DFT results

ordered Cd0.75Mg0.25Se0.75Te0.25 in #156, +1% axial strain in the [11-20] direction by PET-MAD-S 1.6 (machine-learned potential) => volume 30.0 Å³/atom
ordered Cd0.75Hg0.25S in #156, +1% axial strain in the [11-20] direction by r2SCAN => volume 25.7 Å³/atom
Nb2RuCu in #123, -1% axial strain in the [001] direction by r2SCAN => volume 15.4 Å³/atom
ordered In0.4Sc0.2Al0.4N in #160 by LDA => volume 12.9 Å³/atom
rock-salt YSe in Fm-3m, +1.2% biaxial strain in the (001) plane by r2SCAN => volume 24.4 Å³/atom [expt.: unstrained YSe (Fm-3m): volume = 23.19 Å³/atom (diffraction)]
ordered Hf0.5Zr0.5C in #123 by PBEsol => volume 12.5 Å³/atom
HfS3 in #11 by r2SCAN+rVV10 => volume 20.3 Å³/atom
Cd4SSeTe2 in P3m1, -0.75% biaxial strain in the (0001) plane by PBE => volume 31.4 Å³/atom